- HgZnSeTe [No. 5], P1 order with 67% unlike pairs: r2SCAN calculated band-gap energy 0.41 eV
- MgNi₂Te₃ [No. 182], +0.8% biaxial strain in the (0001) plane: HISS calculated band-gap energy 0.00 eV
- SrV10O15 [Cmce], +3% uniaxial strain along [010], other dimensions held: HSE06 (remark: doubtful) calculated band-gap energy 0.52 eV
- chloranil (C₆Cl₄O₂), +1.5% biaxial strain in the (001) plane, other dimensions held: DSH calculated band-gap energy 4.49 eV
- NaTi₂O₄ [No. 44]: LAK calculated band-gap energy 0.00 eV
- ScSb [No. 123]: PBEsol calculated band-gap energy 0.00 eV
- CdHgSeTe [No. 25], +2% biaxial strain in the (010) plane: HSE06 calculated band-gap energy 0.31 eV
- HgMg₃Se₃Te [No. 156]: TASK calculated band-gap energy 1.89 eV
- Li₄Sr₄As₃P [No. 6], at 2 GPa: HSE06 calculated band-gap energy 1.68 eV
- C₆H₁₁NO₅ [No. 1]: rVV10 calculated band-gap energy 4.66 eV
- Sn₅S₃Se₂ [No. 71]: PBEsol calculated band-gap energy 0.00 eV [lab value: SnS0.60Se0.40 (alloy, Pnma): band gap = 1.13 eV (nanostructure, diffuse reflectance)]
- CsRbNa2SeS [Amm2]: HSE06 calculated band-gap energy 3.09 eV